Calculated properties

| crystal | space group | system | functional | average volume per atom [Å^3/atom] | experiment |
|---|---|---|---|---|---|
| tetragonal Ca2VO4 | I4/mmm | - | TM | 12.0 | - |
| Rb2MgGeO4 | I-4 | - | SevenNet-l3i5 (machine-learned potential) | 17.4 | - |
| rhombohedral CsClF6 | R-3 | -0.8% biaxial strain in the (0001) plane | r2SCAN | 17.0 | - |
| NiPt3Al8 | Pm-3m | - | EAM (force field) | 16.7 | - |
| 27R-SiC | R3m | -1.6% biaxial strain in the (0001) plane | MACE-MPA-0+D3(BJ) (machine-learned potential) | 10.1 | unstrained SiC (27-layer polytype, R3m): volume 10.34 Å³/atom (diffraction) |
| MoWGe4 | Cmmm | at 9 GPa | LAK | 14.7 | - |
| tetragonal NiAuAgIn | I-4m2 | - | HSE06 | 16.4 | - |
| In3Ga2As5 | R3m | - | LDA | 25.8 | - |
| tetragonal ordered Rb0.5K0.5MgP | P4mm | - | r2SCAN | 25.9 | - |
| tetragonal ordered Cs0.5Rb0.5CaAs0.5Sb0.5 | P4mm | - | LDA | 36.3 | - |
| orthorhombic BaMg2Au | Cmcm | - | MACE-MPA-0 (machine-learned potential) | 29.1 | - |
| orthorhombic Al4BSb5 | Imm2 | - | r2SCAN | 27.0 | - |
| tetragonal BeCu2SnTe4 | I-42m | - | PET-OMat-S (machine-learned potential) | 27.5 | - |
| β-Si3N4 | - | +2% uniaxial strain along [0001] | PBEsol | 10.6 | unstrained Si3N4 (P63/m): volume 10.40 Å³/atom (295 K, diffraction) |
| orthorhombic AgSn2 | Pnnm | - | HISS+SOC | 25.4 | - |
| hexagonal BaAu5 | P6/mmm | - | WC | 22.0 | volume 21.23 Å³/atom (diffraction) |